Computed values

We ran optB88-vdW on MoAs2 (C2/m) (started as C2/m) (remark: doubtful: it includes the strain energy of another functional's geometry) and found that its enthalpy of formation is -0.19 eV/atom.
When Mg2WB6 (P6/mmm) is calculated with PBEsol, the enthalpy of formation is -0.22 eV/atom.
We ran MACE-MPA-0 (machine-learned potential) on Cs2Pb2Cl3Br3 (P-4m2) and found that its enthalpy of formation is -1.54 eV/atom.
We ran SevenNet-0 (machine-learned potential) on Ru2PtAgAl2 (P4mm) (remark: doubtful: it relaxed to a cell whose proportions differ from the given one's by over 8%) and found that its enthalpy of formation is -0.34 eV/atom.
When InGa2AlP4 (Cm) is calculated with LDA, the enthalpy of formation is -0.39 eV/atom.
We ran PBEsol on Mg3Cd2Zn3S8 (Cmm2) and found that its enthalpy of formation is -0.98 eV/atom.
We ran LDA on MnFePt6 (Fm-3m) (remark: not the ground state; doubtful: it includes the strain energy of another functional's geometry) and found that its enthalpy of formation is -0.17 eV/atom.
Measurements on Ge3N4 (phase not stated) find a formation enthalpy of -68.2 kJ/mol (298 K). When β-germanium(IV) nitride (P63/m) (started as P63) is calculated with r2SCAN (remark: doubtful: it includes the strain energy of another functional's geometry), the enthalpy of formation is -0.14 eV/atom.
We ran PBEsol on SrLaFe2O6 (R32) and found that its enthalpy of formation is -2.34 eV/atom.
We ran PET-OMAD-S (machine-learned potential) on HfZrTiN3 (P-6m2) and found that its enthalpy of formation is -1.87 eV/atom.
We ran PBE on Zr2Fe3Ge (P63/mmc) and found that its enthalpy of formation is -0.46 eV/atom.
We ran PBE on BaAl2HfO6 (R3) and found that its enthalpy of formation is -2.97 eV/atom.
Experimentally, HfSiO4 (hafnon (zircon structure), I41/amd) has a formation enthalpy of -2050.6 kJ/mol (298 K, drop solution calorimetry). We ran revPBE on hafnium orthosilicate (C2) (remark: doubtful: it includes the strain energy of another functional's geometry) and found that its enthalpy of formation is -2.99 eV/atom.
When CuAgB2H8 (P3m1) is calculated with WC (remark: doubtful: it includes the strain energy of another functional's geometry), the enthalpy of formation is 0.12 eV/atom.
We ran PET-OMAD-S (machine-learned potential) on TiSiC2 (P63mc) and found that its enthalpy of formation is -0.09 eV/atom.
In the lab, Si3N4 (P63/m) shows a formation enthalpy of -828 kJ/mol (powder, 298.15 K, fluorine combustion calorimetry). We ran PBE+D3(BJ) on β-silicon nitride (remark: doubtful: it includes the strain energy of another functional's geometry) and found that its enthalpy of formation is -1.22 eV/atom.
We ran WC on K2CoPtF6 (P4/mmm) and found that its enthalpy of formation is -1.91 eV/atom.
When AlSb (F-43m) is measured, the formation enthalpy is -50.4 kJ/mol. When aluminum antimonide (Immm) is calculated with PBEsol, the enthalpy of formation is 0.05 eV/atom.
When Nb3WMo3 (R3m) is calculated with r2SCAN, the enthalpy of formation is 0.32 eV/atom.
We ran rev-vdW-DF2 on SnCuO2 (P4/nmm) and found that its enthalpy of formation is -0.99 eV/atom.
As measured, InS (Pnnm) has a formation enthalpy of -133.9 kJ/mol (298 K). When indium monosulfide (P63/mmc) (started as wurtzite) is calculated with r²SCAN+D3(BJ) (remark: doubtful: it includes the strain energy of another functional's geometry), the enthalpy of formation is -0.47 eV/atom.
We ran PBE on Mo3Ni2C (P4132) and found that its enthalpy of formation is -0.09 eV/atom.
When Pt2PdNiSi4 (Pm) is calculated with PBEsol (remark: doubtful: it includes the strain energy of another functional's geometry), the enthalpy of formation is -0.65 eV/atom.
We ran r2SCAN on SrPbTi2O6 (P4/mmm) and found that its enthalpy of formation is -2.99 eV/atom.
When GeBiSbTe4 (I-4m2) is calculated with r2SCAN (remark: doubtful: it includes the strain energy of another functional's geometry), the enthalpy of formation is -0.02 eV/atom.
When Ga5Sb4Bi (R3m) is calculated with PBE+D3(BJ) (remark: doubtful: it includes the strain energy of another functional's geometry), the enthalpy of formation is -0.06 eV/atom.
When GaAlN2 (P3m1) is calculated with LDA, the enthalpy of formation is -1.29 eV/atom.
Experiment gives CdGa2O4 (Fd-3m) a formation enthalpy of -324.1 kcal/mol (298 K). We ran PBEsol on spinel cadmium gallate (remark: doubtful: it includes the strain energy of another functional's geometry) and found that its enthalpy of formation is -1.74 eV/atom.
When ScGe2GaS5 (P3m1) is calculated with PBEsol (remark: doubtful: it includes the strain energy of another functional's geometry), the enthalpy of formation is -0.88 eV/atom.
When WO3 (P21/c) is measured, the formation enthalpy is -842.9 kJ/mol. When tetragonal tungsten(VI) oxide (P4/ncc) is calculated with r²SCAN+rVV10, the enthalpy of formation is -2.28 eV/atom.
We ran revTPSS on Ti2Rh (I4/mcm) and found that its enthalpy of formation is -0.40 eV/atom.
When MgZnF4 (Cmmm) is calculated with PBE (remark: doubtful: it includes the strain energy of another functional's geometry), the enthalpy of formation is -2.88 eV/atom.